Li3 P1 S4 (space group P4̄3m) by DFT (LDA) → E_form -1.00 eV atom⁻¹
FeSi2 (space group Fm-3m) by MACE-MPA-0 (machine-learned potential) → E_form -0.32 eV atom⁻¹; vs measured: FeSi2 (β-lebeauite, Cmce): formation enthalpy -19.4 kcal/mol, or -0.28 eV/atom (298 K)
F6 In1 Mg1 Tl1 Zn1 (space group F4̄3m) by DFT-PBEsol → volume per atom 13.7 Å³ per atom
Ge1 O4 Si1 (space group Cmmm), applied [001]–[100] shear of +4.5% by rigid-ion Morse (force field) → energy difference ΔE with respect to the unstrained lattice 12.05 meV/atom, shear stress 9.688 GPa
Mg1 O3 Zn2 (space group Imm2) by DFT-HSE06 → computed electronic band gap 3.05 eV; vs measured: Mg1 O3 Zn2 (alloy, P63mc): band gap 3.99 eV (film, optical transmission)
KLi2P (space group R-3m) by DFT-PBEsol (remark: doubtful) → one-third of the trace of the high-frequency dielectric tensor 5.935, average κL at 300 K 2.802 W/(m K), lattice contribution to the thermal conductivity normal to the c axis at 300 K 3.611 W/(m K), κL,c(300 K) 1.184 W/(m K), orientation-averaged phonon thermal conductivity at 300 K for isotopically pure material 2.847 W/(m K), isotropically averaged refractive index n(λ → ∞) 2.436
Ni1 W2 (space group I4/mcm) by DFT-r2SCAN → density 16.83 g/cm3, nearest-neighbor distance averaged over all atoms 2.481 Å, unit-cell parameter a 5.965 Å, c-axis lattice parameter 4.728 Å, mean bond length between the Ni site and its 10 nearest neighbours 2.505 Å
Al2 Ca1 Se4 (space group I4̄) by evGW0@r2SCAN → computed minimum vertical band gap 4.760 eV
Br4 Na2 Pb1 (space group Cmmm) by DFT-r2SCAN → frequency of the lowest Γ-point optical mode (negative values denote imaginary frequencies) 38.40 cm-1, one-third of the trace of the high-frequency dielectric tensor 3.347, isotropically averaged refractive index n(λ → ∞) 1.829
Fe6 Si1 Zn1 (space group P4/mmm) by SOGGA11 → E_form -0.08 eV atom⁻¹
La2Ni2Al (space group Immm) by SevenNet-l3i5 (machine-learned potential) → B0 72 GPa
Al3 Ga2 P5 (space group R3m) by DFT-r2SCAN → frequency of the lowest Γ-point optical mode (negative values denote imaginary frequencies) 68.71 cm-1, one-third of the trace of the high-frequency dielectric tensor 8.100, isotropically averaged refractive index n(λ → ∞) 2.846, birefringence n∥ − n⊥ relative to the optic axis -0.018
Mo7 Ti1 (space group P4/mmm), biaxially strained by -2% in the (001) plane by HISS (remark: doubtful: the k-mesh, or the interpolation on it, may be too coarse) → density of electronic states g(E) within roughly 0.2 eV on either side of the Fermi level 0.414 states/eV per atom
Au2 Si1 (space group Fm3̄m) by DFT-r2SCAN → computed electronic band gap 0.00 eV
In1 Pd5 Se1 (space group P4/mmm) by DFT-HSE06 → computed electronic band gap 0.00 eV
HfO2 (space group P42/nmc), +1.5% biaxial strain in the (110) plane by B1WC → computed electronic band gap 6.11 eV; vs measured: HfO2 (phase not stated): band gap 6.0 eV (gate dielectric)
Au1 Ni2 Pt3 (space group P4/mmm), at a pressure of 5 GPa by DFT-PBEsol (remark: without LO-TO splitting) → ω_max(Γ) 260 cm-1
Co1 Si1 Sn1 (space group F4̄3m) by DFT-PBEsol → frequency of the lowest Γ-point optical mode (negative values denote imaginary frequencies) 230.0 cm-1, electron MFP at 300 K 5.929 nm
Au4 Hf1 Y1 (space group P4/mmm) by WC → E_form -0.74 eV atom⁻¹
MgGa2Se4 (space group Fd-3m) by AM05 → G_Hill 20.80 GPa, isotropic Young's modulus in the Voigt–Reuss–Hill (VRH) scheme 56.03 GPa, elastic constant C11 71.64 GPa, elastic constant C12 55.76 GPa, elastic constant C44 38.72 GPa
Au3 B2 (space group R3̄c) by PET-OMAD-S (machine-learned potential) → volume per atom 13.4 Å³ per atom
Cu1 Zn2 Zr3 (space group P4/mmm), constrained to the Ti₃CuZn₂ lattice by DFT-r2SCAN → density of electronic states g(E) within roughly 0.2 eV on either side of the Fermi level 0.724 states/eV per atom
ZnAlPSe (space group R3m), +0.8% biaxial strain in the (0001) plane by DFT-PBEsol → computed minimum vertical band gap 1.917 eV
Ga3 Ir2 Ti3 (space group P6̄2m) by DFT-PBEsol → B0 164 GPa
KLu2NbO6 (space group R3) by HSE03+SOC (remark: doubtful) → hole eff. mass (directional harmonic avg.) 2.801 m_0
Ca1 Cd1 H1 N1 (space group P6₃mc) by DFT-HSE06 → computed minimum vertical band gap 2.301 eV
Al6 Hf2 Zn3 Zr1 (space group C2/m) by HSE03+SOC → density of electronic states g(E) within roughly 0.4 eV on either side of the Fermi level 0.236 states/eV per atom, mixing energy relative to HfZnAl₂ and ZrZnAl₂ in the P4/mmm structure 0.118 meV/atom
Si3 Y2 (space group Fdd2) by rSCAN → density of electronic states g(E) within roughly 0.2 eV on either side of the Fermi level 0.387 states/eV per atom
Al1 Nb2 Ti1 (space group P4₂/mmc) by BEEF-vdW → volume per atom 17.3 Å³ per atom
Cd1 Na2 Se2 Si1 Te2 (space group C2) by SCAN+rVV10 → hole eff. mass (directional harmonic avg.) 0.997 m_0
Mg1 Se1 Te2 Zn2 (space group P3m1) by PBEsol+U → volume per atom 27.4 Å³ per atom
Cr1 Ti2 (space group Cmcm) by MN15-L → density of electronic states g(E) within roughly 0.2 eV on either side of the Fermi level 1.271 states/eV per atom